Relaxed structures from a DFT study of AlSb (F-43m) with C on 6.25% of the Al sites (1.1×10²¹ cm⁻³); periodic array of neutral dopants, at the undoped r2SCAN+rVV10 lattice

They can include metastable forms, forms that only their symmetry keeps from distorting, and reference structures, such as a clean host or a free molecule. Many lattices were held, and may come from another functional.

A doped cell (Al15CSb16, net moment 0.1 μB), relaxed in r2SCAN on the undoped crystal's lattice:
{"group": "I-43m", "cell": {"a": 12.316}, "sites": [["Al", "6b", 0, 0, 0.5], ["Al", "24g", 0.0018, 0.2448, 0.7552], ["C", "2a", 0, 0, 0], ["Sb", "8c", 0.1103, 0.1103, 0.1103], ["Sb", "24g", 0.1238, 0.3723, 0.3723]]}

A doped cell (Al15CSb16, net moment 0.7 μB), relaxed in r2SCAN on the undoped crystal's lattice:
{"group": "I-43m", "cell": {"a": 12.316}, "sites": [["Al", "6b", 0, 0, 0.5], ["Al", "24g", 0.0019, 0.2448, 0.7552], ["C", "2a", 0, 0, 0], ["Sb", "8c", 0.1103, 0.1103, 0.1103], ["Sb", "24g", 0.1238, 0.3723, 0.3723]]}
